Computed values

B1 BaSe by MS2 → calculated smallest direct gap 2.497 eV; vs expt.: smallest direct gap = 3.66 eV (NaCl structure, 2 K, at X)
BeTe (F-43m), +3.6% biaxial strain in the (110) plane by PBE+D4 → calculated smallest direct gap 2.985 eV; vs expt.: unstrained BeTe (F-43m): smallest direct gap = 4.2 eV
GaBNP (P3m1), (0001) biaxial strain, ε_∥ = +3.6%, ε_⊥ = 0 by GW (G0W0@PBE) → calculated smallest direct gap 1.227 eV
CsAu (Pm-3m), +0.5% biaxial strain in the (001) plane by PBEsol+D3(BJ) → calculated smallest direct gap 0.965 eV
Sr₂PI (R3̄m) by HSE06@PBE → calculated smallest direct gap 2.415 eV
HfPtSi (F4̄3m), +1.5% equibiaxial strain in (111) by GW (G0W0@PBE) → calculated smallest direct gap 2.354 eV
GaAlN₂ (R3̄m), -0.8% uniaxial strain parallel to [0001] by PBEsol → calculated smallest direct gap 2.836 eV
B3 BeSe by HSE06@PBE → calculated smallest direct gap 5.415 eV; vs expt.: smallest direct gap = 5.5 eV (zincblende, direct gap at zone centre)
diamond (C) by revPBE → calculated smallest direct gap 5.626 eV; vs expt.: smallest direct gap = 7.3 eV (diamond, 298 K)
MgGeN2 (P3m1) by HSE06 → calculated smallest direct gap 1.427 eV; vs expt.: MgGeN2 (Pna21): band gap = 4.28 eV (film, optical transmittance)
BeZnS2 (P-4m2), -3.6% uniaxial strain along [100] by PBEsol → calculated smallest direct gap 2.883 eV
alpha-Mg₃Sb₂, -1.5% equibiaxial strain in (0001) by GW (G0W0@LDA) → calculated smallest direct gap 1.871 eV
GaBAs2 (P-4m2) by PBEsol → calculated smallest direct gap 0.587 eV
wurtzite CdSe (P6₃mc) by MS2 → calculated smallest direct gap 0.954 eV; vs expt.: band gap = 1.74 eV (hexagonal)
KLiSe (P4/nmm), on the lattice of KLiTe by GW (G0W0@PBEsol) → calculated smallest direct gap 3.289 eV
YTlSe₂ (R3̄m) by LDA → calculated smallest direct gap 1.629 eV
hexagonal diamond Si by HSE06 → calculated smallest direct gap 1.722 eV; vs expt.: Si (Fd-3m): smallest direct gap = 3.4 eV (298 K, at Γ)
smithsonite (ZnCO₃) by GW (G0W0@PBEsol) → calculated smallest direct gap 7.191 eV
cubic SrF₂, 6 GPa by HSE06@PBE → calculated smallest direct gap 9.619 eV
Be2C (Fm-3m), +1.6% uniaxial strain along [111], other dimensions held by GW (G0W0@PBE) → calculated smallest direct gap 4.983 eV
B2AsSb (R3m), at 8 GPa by rSCAN → calculated smallest direct gap 1.972 eV
T2-MgAl₂C₂, (112̄0) biaxial strain, ε_∥ = +1.6%, ε_⊥ = 0 by HSE06 → calculated smallest direct gap 3.889 eV
B₂NP (P3m1), +1.5% equibiaxial strain in (0001) by GFN1-xTB (tight binding) → calculated smallest direct gap 0.924 eV
zinc-blende InP (F-43m), -1.5% uniaxial strain along [001] by PBE0@PBE → calculated smallest direct gap 1.943 eV; vs expt.: unstrained InP (F-43m): band gap = 1.34 eV (298 K)
NaCl, in the unit cell of NaBr by HSE06 → calculated smallest direct gap 5.840 eV; vs expt.: unstrained NaCl (NaCl structure, Fm-3m): band gap = 8.5 eV (approximate value)
galena (PbS) by GW (G0W0@PBE) → calculated smallest direct gap 0.609 eV; vs expt.: smallest direct gap = 0.41 eV (rocksalt, 300 K)
hexagonal CdS by GW (G0W0@PBE) → calculated smallest direct gap 2.040 eV; vs expt.: band gap = 2.4 eV (bulk)
cubic BN, (001) biaxial strain, ε_∥ = +3%, ε_⊥ = 0 by PBEsol+D3(BJ) → calculated smallest direct gap 8.168 eV; vs expt.: BN (hexagonal (h-BN), P63/mmc): smallest direct gap = 6.45 eV (film, doped, 300 K, photocurrent excitation spectroscopy)
calcite CaCO3 (R-3c), at 20 GPa by LDA → calculated smallest direct gap 5.163 eV
Mg₃ZnO₄ (P4/mmm) by PW91 → calculated smallest direct gap 3.266 eV
YGaN₂ (P4̄m2), -0.75% equibiaxial strain in (110) by HSE06@PBE → calculated smallest direct gap 2.966 eV
zinc-blende ZnS (F-43m), +1.6% biaxial strain in the (001) plane by HSE06@PBE → calculated smallest direct gap 3.275 eV; vs expt.: unstrained ZnS (sphalerite, F-43m): band gap = 3.6 eV (at Γ)